Relaxed structures from a DFT study of interstitial P in PbSe (Fm-3m)

They can include metastable forms and reference structures, such as a clean host or a free molecule. Learned potentials proposed many of the starting structures, and made any amorphous part.

A periodic cell (PPb27Se27, charge +1, net moment 2 μB), relaxed in HSE06:
55
Lattice="9.2109 0 -9.2109 0 9.2109 -9.2109 9.2109 9.2109 0" pbc="T T T"
P 13.106 11.571 -16.168
Se 9.25 9.213 -15.379
Se 15.342 15.292 -15.359
Se 11.841 12.797 -14.917
Se 9.242 6.124 -12.307
Pb 6.159 6.155 -12.263
Se 6.166 9.188 -12.294
Pb 9.209 9.185 -12.288
Se 12.313 9.217 -12.322
Se 9.228 12.272 -12.299
Se 15.36 12.259 -12.304
Pb 9.237 15.334 -12.321
Se 12.304 15.356 -12.277
Pb 12.296 18.372 -12.265
Pb 6.219 12.271 -12.239
Pb 12.345 12.248 -12.056
Se 3.07 9.127 -9.273
Se 6.192 12.253 -9.27
Pb 9.162 12.261 -9.296
Pb 12.277 15.377 -9.283
Se 9.23 3.045 -9.218
Se 6.155 6.115 -9.225
Pb 9.181 6.146 -9.242
Se 12.293 6.077 -9.202
Pb 6.137 9.197 -9.221
Se 9.223 9.183 -9.234
Pb 12.277 9.205 -9.242
Se 15.348 9.184 -9.212
Pb 15.342 12.264 -9.204
Pb 6.16 15.333 -9.244
Se 9.225 15.331 -9.229
Se 12.31 12.228 -9.141
Pb 6.156 0.001 -6.155
Se 6.07 3.021 -6.174
Pb 8.979 3.026 -6.215
Pb 3.09 3.108 -6.161
Se 9.21 6.141 -6.158
Pb 6.203 6.171 -6.152
Pb 12.355 6.426 -6.225
Pb 9.184 9.153 -6.168
Se 12.322 9.335 -6.181
Se 9.3 12.271 -6.165
Pb 9.22 15.357 -6.175
Se 3.07 6.115 -6.138
Pb 3.023 9.024 -6.11
Se 6.207 9.132 -6.143
Pb 6.416 12.331 -6.035
Se 3.098 3.066 -3.161
Se 6.163 6.123 -3.083
Pb 3.093 6.153 -3.09
Pb 6.181 9.171 -3.076
Se 9.239 9.2 -3.095
Pb 9.243 12.267 -3.103
Pb 2.967 3.109 -0.272
Pb 9.2 9.165 -0.055

A periodic cell (PPb27Se27, charge +3), relaxed in DD-RSH-CAM:
55
Lattice="9.2109 0 -9.2109 0 9.2109 -9.2109 9.2109 9.2109 0" pbc="T T T"
Pb 9.154 6.223 -15.354
Se 9.151 9.235 -15.431
Se 15.272 15.33 -15.411
Pb 6.151 9.233 -15.326
Pb 15.487 12.367 -15.205
Pb 12.235 15.358 -15.216
Pb 12.217 9.11 -15.121
Se 12.012 12.354 -15.058
Pb 18.217 12.341 -12.472
Se 9.127 6.184 -12.351
Pb 12.251 6.303 -12.382
Se 9.107 12.342 -12.373
Pb 6.127 6.224 -12.324
Se 6.045 9.236 -12.323
Pb 9.157 9.256 -12.321
Se 15.239 12.319 -12.323
Se 12.194 15.425 -12.282
Pb 3.053 9.197 -12.243
Se 12.174 9.263 -12.25
Pb 12.216 12.341 -12.207
P 11.614 3.622 -9.866
Se 6.425 12.356 -9.455
Se 9.441 3.226 -9.354
Se 12.162 5.719 -9.319
Se 6.116 6.13 -9.27
Se 2.948 8.995 -9.307
Pb 6.359 9.114 -9.263
Se 15.301 9.199 -9.265
Se 9.226 9.262 -9.302
Pb 9.274 12.347 -9.263
Se 9.194 15.432 -9.284
Pb 6.125 3.056 -9.183
Pb 9.097 6.304 -9.232
Pb 0.016 9.201 -9.215
Pb 6.261 15.357 -9.244
Pb 3.121 6.133 -9.144
Pb 12.372 9.264 -9.101
Se 12.433 12.162 -9.053
Pb 4.033 11.419 -8.235
Se 6.037 3.076 -6.219
Se 2.992 6.128 -6.15
Se 9.142 6.187 -6.223
Se 6.044 9.201 -6.22
Se 12.208 9.202 -6.173
Se 9.152 12.318 -6.237
Pb 9.129 3.14 -6.115
Pb 6.152 6.204 -6.115
Pb 9.192 9.225 -6.115
Pb 12.293 12.265 -6.144
Pb 6.154 3.139 -3.13
Se 6.044 6.186 -3.123
Pb 9.15 6.228 -3.118
Pb 6.154 9.224 -3.074
Se 9.127 9.26 -3.139
Se 2.91 3.228 -2.831

A periodic cell (PPb27Se27, charge +2, net moment 1 μB), relaxed in DD-RSH-CAM:
55
Lattice="9.2109 0 -9.2109 0 9.2109 -9.2109 9.2109 9.2109 0" pbc="T T T"
P 13.029 11.514 -16.081
Pb 18.341 15.358 -15.401
Pb 6.143 9.221 -15.338
Se 9.287 9.26 -15.348
Se 15.302 15.304 -15.304
Se 11.863 12.873 -14.886
Se 9.259 6.142 -12.28
Pb 6.117 6.159 -12.258
Pb 12.265 6.155 -12.268
Pb 9.166 9.205 -12.279
Se 12.317 9.26 -12.347
Se 9.244 12.295 -12.272
Se 12.309 15.36 -12.254
Se 6.159 9.225 -12.244
Pb 6.196 12.283 -12.213
Se 15.362 12.283 -12.249
Pb 12.261 18.375 -12.238
Pb 12.322 12.268 -12.018
Pb 9.125 6.15 -9.266
Pb 12.222 9.198 -9.268
Pb 9.119 12.268 -9.286
Pb 12.223 15.377 -9.297
Se 9.212 3.066 -9.192
Se 6.138 6.122 -9.163
Se 3.059 9.152 -9.241
Pb 6.094 9.196 -9.213
Se 9.219 9.215 -9.199
Se 6.151 12.273 -9.18
Pb 15.306 12.264 -9.182
Se 9.22 15.34 -9.187
Se 12.286 6.062 -9.139
Se 15.327 9.217 -9.146
Se 12.289 12.243 -9.091
Pb 8.972 3.063 -6.207
Pb 12.294 6.489 -6.235
Pb 9.136 9.167 -6.165
Se 12.345 9.404 -6.18
Pb 3.061 3.136 -6.128
Se 6.059 3.06 -6.104
Se 3.07 6.115 -6.095
Pb 6.177 6.175 -6.146
Se 9.229 6.163 -6.126
Pb 2.956 8.986 -6.092
Se 6.204 9.175 -6.095
Se 9.296 12.294 -6.134
Pb 6.383 12.31 -6.029
Se 3.102 3.076 -3.129
Pb 9.18 6.128 -3.109
Pb 6.161 9.181 -3.063
Se 9.248 9.233 -3.068
Pb 9.205 12.284 -3.086
Se 6.162 6.134 -3.031
Pb 2.938 3.068 -0.235
Pb 9.142 9.174 -0.066
Pb 6.111 6.13 -0.025

A periodic cell (PPb27Se27, charge +1), relaxed in DD-RSH-CAM:
55
Lattice="9.2109 0 -9.2109 0 9.2109 -9.2109 9.2109 9.2109 0" pbc="T T T"
P 12.974 11.51 -16.051
Pb 18.329 15.329 -15.397
Pb 12.153 9.016 -15.261
Pb 6.155 9.207 -15.343
Se 9.284 9.255 -15.336
Se 15.303 15.339 -15.316
Se 11.844 12.912 -14.834
Pb 12.245 6.12 -12.283
Se 9.244 6.158 -12.267
Se 6.152 9.219 -12.254
Pb 9.158 9.208 -12.269
Se 12.309 9.248 -12.34
Se 15.325 12.284 -12.257
Pb 18.387 12.28 -12.285
Pb 15.298 15.344 -12.281
Pb 12.255 18.367 -12.251
Pb 6.167 12.271 -12.247
Se 9.195 12.307 -12.231
Se 12.293 15.371 -12.239
Pb 12.296 12.255 -12.016
Pb 9.137 6.132 -9.258
Se 3.098 9.168 -9.295
Pb 12.242 9.19 -9.26
Pb 9.132 12.261 -9.264
Pb 12.228 15.366 -9.291
Se 9.246 3.072 -9.168
Se 6.156 6.129 -9.178
Pb 6.11 9.187 -9.213
Se 9.238 9.213 -9.195
Se 15.361 9.206 -9.174
Se 6.18 12.27 -9.199
Pb 15.313 12.253 -9.189
Se 9.229 15.35 -9.177
Se 12.3 6.093 -9.146
Se 12.321 12.27 -9.091
Pb 12.281 6.487 -6.251
Pb 8.994 3.068 -6.185
Pb 6.163 6.161 -6.161
Pb 9.163 9.175 -6.157
Se 12.39 9.413 -6.225
Pb 3.041 3.147 -6.112
Se 6.066 3.089 -6.114
Se 3.09 6.137 -6.109
Se 9.223 6.189 -6.114
Se 6.256 9.183 -6.12
Pb 6.327 12.259 -6.082
Se 9.314 12.285 -6.098
Se 3.052 3.057 -3.158
Pb 9.163 6.121 -3.103
Pb 6.162 9.19 -3.076
Se 6.151 6.142 -3.035
Se 9.224 9.237 -3.045
Pb 2.986 3.027 -0.21
Pb 9.173 9.188 -0.054
Pb 6.112 6.125 -0.033

A periodic cell (PPb27Se27, net moment 1 μB), relaxed in DD-RSH-CAM:
55
Lattice="9.2109 0 -9.2109 0 9.2109 -9.2109 9.2109 9.2109 0" pbc="T T T"
P 12.976 11.572 -16.057
Pb 18.363 15.337 -15.386
Pb 12.168 9.062 -15.287
Se 9.247 9.234 -15.323
Se 15.327 15.355 -15.325
Se 11.767 12.883 -14.794
Se 6.154 9.203 -12.262
Pb 9.161 9.206 -12.277
Se 12.304 9.217 -12.292
Pb 6.15 12.269 -12.263
Se 15.317 12.277 -12.279
Pb 15.283 15.343 -12.299
Pb 12.249 18.383 -12.266
Se 9.229 6.158 -12.248
Se 9.176 12.302 -12.215
Se 12.285 15.375 -12.212
Pb 12.292 12.239 -12.018
Se 3.113 9.157 -9.276
Pb 12.239 15.375 -9.266
Se 9.261 3.071 -9.152
Se 6.177 6.137 -9.197
Pb 9.156 6.135 -9.238
Se 12.314 6.121 -9.168
Pb 6.113 9.198 -9.226
Se 9.247 9.203 -9.188
Pb 12.259 9.208 -9.234
Se 15.384 9.196 -9.194
Se 6.212 12.264 -9.235
Pb 9.158 12.268 -9.247
Pb 15.331 12.264 -9.207
Se 9.236 15.361 -9.169
Se 12.344 12.27 -9.1
Pb 12.288 6.436 -6.253
Pb 8.976 3.05 -6.178
Pb 6.137 6.165 -6.174
Pb 9.173 9.187 -6.158
Pb 15.338 9.215 -6.156
Se 12.364 9.351 -6.176
Pb 3.05 3.129 -6.12
Se 6.059 3.085 -6.138
Se 3.084 6.125 -6.098
Se 9.202 6.193 -6.097
Se 6.247 9.175 -6.132
Pb 6.31 12.285 -6.103
Se 9.314 12.288 -6.085
Se 3.045 3.053 -3.16
Pb 3.024 6.12 -3.1
Pb 9.17 6.125 -3.108
Pb 6.136 9.194 -3.101
Pb 9.189 12.273 -3.084
Se 6.153 6.144 -3.045
Se 9.215 9.221 -3.03
Pb 3.009 3.059 -0.19
Pb 6.117 6.126 -0.044
Pb 9.19 9.198 -0.038

A periodic cell (PPb27Se27, charge -1), relaxed in DD-RSH-CAM:
55
Lattice="9.2109 0 -9.2109 0 9.2109 -9.2109 9.2109 9.2109 0" pbc="T T T"
P 12.958 12.916 -16.038
Se 15.445 15.4 -15.361
Pb 18.385 15.356 -15.38
Se 9.199 9.143 -15.286
Se 11.64 11.732 -14.728
Pb 15.307 15.348 -12.367
Pb 12.229 6.156 -12.306
Se 6.161 9.204 -12.266
Pb 9.181 9.211 -12.317
Pb 15.283 9.204 -12.322
Se 15.328 12.289 -12.308
Se 12.31 15.378 -12.25
Se 9.211 6.153 -12.215
Se 12.291 9.19 -12.184
Se 9.168 12.271 -12.174
Pb 12.297 12.333 -12.01
Pb 6.134 9.204 -9.274
Se 6.255 12.312 -9.273
Pb 9.194 6.135 -9.243
Se 6.211 6.169 -9.219
Se 12.36 6.228 -9.245
Se 3.129 9.206 -9.193
Pb 12.258 9.19 -9.237
Se 15.426 9.211 -9.215
Pb 18.397 9.202 -9.212
Pb 9.188 12.271 -9.229
Pb 15.343 12.269 -9.241
Pb 12.261 15.338 -9.236
Se 9.275 15.38 -9.172
Se 9.286 3.084 -9.114
Se 9.261 9.2 -9.147
Se 12.381 12.32 -9.087
Pb 3.108 9.001 -6.251
Se 6.011 3.069 -6.167
Pb 8.915 3.099 -6.176
Pb 6.081 6.112 -6.21
Pb 12.16 6.221 -6.166
Pb 15.322 9.172 -6.19
Pb 6.286 12.229 -6.164
Se 3.107 6.095 -6.119
Se 9.182 6.135 -6.086
Se 6.18 9.176 -6.117
Pb 9.194 9.209 -6.146
Se 12.318 9.253 -6.079
Pb 12.242 12.242 -6.115
Se 9.3 12.265 -6.048
Se 3.06 3.099 -3.152
Pb 6.11 3.068 -3.092
Pb 9.153 6.128 -3.086
Se 6.162 6.159 -3.063
Pb 12.233 9.223 -3.128
Pb 9.199 12.277 -3.095
Se 9.226 9.201 -3.008
Pb 3.036 3.028 -0.153
Pb 6.112 6.135 -0.049

A periodic cell (PPb27Se27, charge -3), relaxed in DD-RSH-CAM:
55
Lattice="9.2109 0 -9.2109 0 9.2109 -9.2109 9.2109 9.2109 0" pbc="T T T"
Se 12.071 12.137 -15.579
Se 15.577 15.556 -15.603
Se 9.238 9.19 -15.36
Pb 12.287 9.242 -15.351
Pb 15.409 12.432 -15.39
P 13.813 13.849 -13.787
Se 9.259 6.091 -12.294
Se 6.112 9.206 -12.311
Pb 9.218 9.204 -12.295
Pb 15.355 9.229 -12.283
Se 12.251 9.27 -12.259
Se 9.107 12.226 -12.29
Pb 6.219 6.114 -12.213
Pb 12.212 12.418 -12.202
Se 15.583 12.119 -12.07
Se 12.021 15.557 -12.049
Se 12.277 6.104 -9.264
Se 6.131 12.233 -9.31
Pb 6.167 3.035 -9.178
Se 9.209 3 -9.21
Se 6.125 6.098 -9.177
Pb 9.218 6.104 -9.205
Se 3.064 9.191 -9.19
Pb 6.127 9.209 -9.205
Se 9.208 9.172 -9.214
Pb 12.294 9.205 -9.213
Se 15.353 9.187 -9.243
Pb 9.211 12.251 -9.202
Se 9.203 15.297 -9.212
Pb 9.212 18.392 -9.21
Pb 3.05 6.148 -9.149
Se 12.286 12.234 -9.103
Pb 9.183 3.04 -6.162
Pb 0.063 6.146 -6.161
Pb 12.242 6.117 -6.187
Se 6.167 9.267 -6.173
Pb 6.136 0.047 -6.141
Pb 3.097 3.085 -6.115
Se 6.144 3.095 -6.147
Se 3.085 6.149 -6.13
Se 9.167 6.104 -6.14
Pb 6.128 6.167 -6.123
Pb 9.21 9.209 -6.127
Se 12.303 9.23 -6.123
Se 9.317 12.233 -6.14
Pb 3.077 0.041 -3.073
Se 3.077 3.093 -3.077
Pb 6.126 3.076 -3.086
Se 6.108 6.132 -3.107
Pb 3.09 6.165 -3.087
Se 9.18 9.184 -3.067
Pb 0.044 3.032 -3.046
Pb 9.142 6.143 -3.048
Pb 6.161 6.145 -0.067
Pb 3.05 3.035 -0.037

A periodic cell (PPb27Se27, charge +1), relaxed in DD-RSH-CAM:
55
Lattice="9.2109 0 -9.2109 0 9.2109 -9.2109 9.2109 9.2109 0" pbc="T T T"
P 13.112 11.572 -16.173
Pb 6.165 9.202 -15.356
Se 9.25 9.211 -15.378
Se 15.338 15.292 -15.36
Se 11.841 12.803 -14.916
Se 9.248 6.125 -12.309
Pb 6.16 6.15 -12.267
Se 6.167 9.187 -12.287
Pb 9.21 9.189 -12.296
Se 12.309 9.216 -12.325
Se 9.241 12.275 -12.304
Se 15.357 12.26 -12.301
Pb 9.232 15.334 -12.315
Se 12.299 15.349 -12.291
Pb 12.299 18.378 -12.262
Pb 6.217 12.272 -12.24
Pb 12.349 12.245 -12.058
Se 3.074 9.134 -9.267
Se 6.182 12.248 -9.256
Pb 9.163 12.267 -9.29
Pb 12.271 15.379 -9.278
Se 9.226 3.043 -9.218
Se 6.154 6.121 -9.225
Pb 9.184 6.142 -9.241
Se 12.293 6.075 -9.202
Pb 6.128 9.196 -9.221
Se 9.212 9.185 -9.239
Pb 12.271 9.198 -9.247
Se 15.346 9.186 -9.203
Pb 15.343 12.269 -9.213
Pb 6.16 15.329 -9.24
Se 9.22 15.33 -9.234
Se 12.306 12.229 -9.138
Se 6.066 3.02 -6.176
Pb 8.982 3.021 -6.213
Pb 3.086 3.113 -6.16
Se 9.223 6.133 -6.154
Pb 12.359 6.426 -6.228
Se 6.198 9.141 -6.151
Pb 9.186 9.161 -6.165
Se 12.325 9.339 -6.179
Se 9.307 12.271 -6.169
Pb 9.215 15.357 -6.183
Se 3.069 6.109 -6.135
Pb 6.2 6.169 -6.148
Pb 3.022 9.028 -6.116
Pb 6.422 12.334 -6.028
Se 3.1 3.067 -3.169
Se 6.164 6.125 -3.079
Pb 3.1 6.153 -3.087
Pb 6.181 9.176 -3.078
Se 9.242 9.194 -3.092
Pb 9.238 12.262 -3.109
Pb 2.966 3.107 -0.275
Pb 9.206 9.161 -0.05

A periodic cell (PPb27Se27, charge -1), relaxed in HSE06:
55
Lattice="9.2109 0 -9.2109 0 9.2109 -9.2109 9.2109 9.2109 0" pbc="T T T"
P 12.945 11.666 -16.033
Pb 12.176 9.149 -15.38
Se 9.195 9.234 -15.296
Se 15.382 15.38 -15.326
Se 11.629 12.834 -14.708
Se 6.167 9.193 -12.27
Pb 9.152 9.222 -12.302
Se 15.325 12.273 -12.305
Pb 15.278 15.355 -12.324
Se 9.228 6.154 -12.217
Se 12.314 9.19 -12.24
Se 9.167 12.292 -12.168
Se 12.302 15.381 -12.176
Pb 12.294 12.229 -12.011
Pb 6.107 9.214 -9.263
Se 6.26 12.253 -9.275
Se 6.215 6.137 -9.21
Pb 9.181 6.142 -9.219
Se 12.345 6.15 -9.195
Se 3.147 9.114 -9.244
Se 9.28 9.186 -9.166
Pb 12.26 9.227 -9.232
Se 15.424 9.182 -9.214
Pb 9.18 12.29 -9.236
Pb 15.339 12.289 -9.239
Pb 12.251 15.372 -9.24
Se 9.29 3.059 -9.107
Se 12.382 12.248 -9.089
Se 9.262 15.366 -9.145
Pb 12.31 6.339 -6.261
Pb 8.922 3.038 -6.186
Se 6.016 3.069 -6.165
Pb 6.107 6.172 -6.194
Pb 9.175 9.203 -6.172
Pb 15.291 9.238 -6.207
Pb 6.271 12.324 -6.165
Pb 9.192 15.349 -6.156
Pb 3.035 3.102 -6.115
Se 3.105 6.087 -6.087
Se 9.198 6.219 -6.074
Se 6.239 9.154 -6.144
Se 12.326 9.252 -6.107
Se 9.309 12.31 -6.043
Se 3.059 3.049 -3.169
Pb 6.094 9.215 -3.156
Pb 6.107 3.069 -3.092
Pb 3.016 6.123 -3.138
Se 6.167 6.147 -3.054
Pb 9.18 6.139 -3.113
Pb 12.228 9.2 -3.096
Pb 9.201 12.285 -3.103
Se 9.22 9.205 -3.002
Pb 3.039 3.106 -0.144
Pb 6.13 6.142 -0.067
Pb 9.19 9.215 -0.036

A periodic cell (PPb27Se27, charge -1), relaxed in DD-RSH-CAM:
55
Lattice="9.2109 0 -9.2109 0 9.2109 -9.2109 9.2109 9.2109 0" pbc="T T T"
P 12.952 11.656 -16.037
Pb 12.173 9.143 -15.371
Pb 18.402 15.353 -15.363
Se 9.191 9.228 -15.3
Se 15.379 15.384 -15.33
Se 11.638 12.829 -14.718
Se 6.162 9.192 -12.275
Pb 9.154 9.223 -12.297
Se 15.323 12.274 -12.306
Pb 15.281 15.356 -12.321
Se 9.224 6.155 -12.219
Se 12.309 9.185 -12.241
Se 9.168 12.293 -12.175
Se 12.296 15.377 -12.182
Pb 12.292 12.23 -12.018
Pb 6.112 9.215 -9.259
Se 6.256 12.254 -9.274
Se 6.211 6.141 -9.215
Pb 9.185 6.143 -9.213
Se 12.341 6.155 -9.198
Se 3.145 9.12 -9.246
Se 9.278 9.187 -9.169
Pb 12.266 9.224 -9.231
Se 15.421 9.183 -9.22
Pb 9.183 12.288 -9.232
Pb 15.347 12.289 -9.241
Pb 12.256 15.373 -9.238
Se 9.288 3.06 -9.111
Se 12.377 12.253 -9.093
Se 9.26 15.367 -9.148
Pb 12.309 6.336 -6.255
Pb 8.927 3.039 -6.18
Se 6.019 3.075 -6.167
Pb 6.111 6.177 -6.192
Se 6.235 9.161 -6.15
Pb 9.175 9.203 -6.167
Pb 15.295 9.237 -6.205
Pb 6.274 12.329 -6.159
Pb 3.034 3.102 -6.115
Se 3.102 6.097 -6.091
Se 9.197 6.212 -6.074
Se 12.321 9.252 -6.111
Se 9.3 12.305 -6.048
Se 3.057 3.045 -3.162
Pb 6.098 9.214 -3.155
Pb 6.11 3.068 -3.088
Pb 3.019 6.125 -3.13
Se 6.162 6.148 -3.058
Pb 9.182 6.138 -3.106
Pb 12.231 9.196 -3.092
Pb 9.198 12.282 -3.093
Se 9.214 9.203 -3.004
Pb 3.041 3.107 -0.146
Pb 6.135 6.14 -0.065
Pb 9.198 9.214 -0.033

A periodic cell (PPb27Se27, atomic moments summing to 0.6 μB), relaxed in r2SCAN+rVV10:
55
Lattice="9.2109 0 -9.2109 0 9.2109 -9.2109 9.2109 9.2109 0" pbc="T T T"
P 12.961 12.982 -16.053
Pb 18.388 15.368 -15.368
Se 9.201 9.158 -15.313
Se 15.465 15.397 -15.341
Se 11.757 11.672 -14.786
Pb 12.249 6.177 -12.268
Se 6.152 9.211 -12.256
Pb 9.173 9.226 -12.322
Pb 15.284 9.22 -12.301
Pb 6.148 12.293 -12.262
Se 15.316 12.287 -12.285
Pb 18.401 12.286 -12.297
Se 12.303 15.345 -12.299
Pb 15.347 15.367 -12.313
Se 9.215 6.133 -12.245
Se 12.284 9.188 -12.21
Se 9.177 12.266 -12.216
Pb 12.296 12.326 -12.015
Se 12.322 6.203 -9.278
Pb 6.12 9.224 -9.253
Pb 12.24 9.187 -9.263
Pb 6.122 3.086 -9.208
Pb 9.191 6.149 -9.247
Pb 15.32 6.148 -9.222
Se 6.174 6.158 -9.194
Se 3.103 9.236 -9.162
Se 9.236 9.207 -9.17
Se 15.387 9.219 -9.193
Pb 18.368 9.214 -9.235
Se 6.217 12.299 -9.24
Pb 9.162 12.289 -9.242
Pb 12.256 15.348 -9.236
Se 9.246 15.363 -9.19
Se 9.261 3.075 -9.149
Se 12.345 12.298 -9.097
Pb 3.078 8.909 -6.251
Pb 8.972 3.088 -6.174
Se 3.152 5.998 -6.178
Pb 6.126 6.133 -6.157
Pb 9.152 9.224 -6.172
Pb 15.348 9.186 -6.173
Se 6.058 3.059 -6.142
Se 9.247 6.12 -6.115
Pb 12.167 6.285 -6.079
Se 6.118 9.215 -6.113
Se 12.294 9.225 -6.095
Pb 12.265 12.216 -6.121
Pb 6.308 12.287 -6.112
Se 9.321 12.277 -6.083
Se 3.045 3.091 -3.162
Se 6.154 6.149 -3.051
Pb 9.161 6.142 -3.066
Pb 12.238 9.236 -3.098
Se 9.228 9.198 -3.038
Pb 3.005 3.074 -0.186
